rocksalt sodium bromide [Fm-3m]; DFT-LDA; longitudinal speed of sound in a polycrystal: 3.595 km/s; transverse speed of sound in a polycrystal: 2.008 km/s; elastic Debye temperature: 229.8 K; vs lab value: longitudinal speed of sound 3.284 km/s (298 K), transverse speed of sound 1.912 km/s (rock salt, 300 K, Hill average of single-crystal elastic constants, ultrasonic pulse), Debye temperature 225 K (cubic, single crystal)
IrCu<sub>2</sub> [I4/mmm]; DFT (PBEsol); resistivity times mean free path, ρλ (mean over directions): 6.940 10⁻¹⁶ Ω m²; resistivity times mean free path, ρλ (in the basal plane): 5.319 10⁻¹⁶ Ω m²; resistivity times mean free path, ρλ (along c): 17.77 10⁻¹⁶ Ω m²; Poisson's ratio (Hill average): 0.342; longitudinal speed of sound in a polycrystal: 4.810 km/s; transverse speed of sound in a polycrystal: 2.357 km/s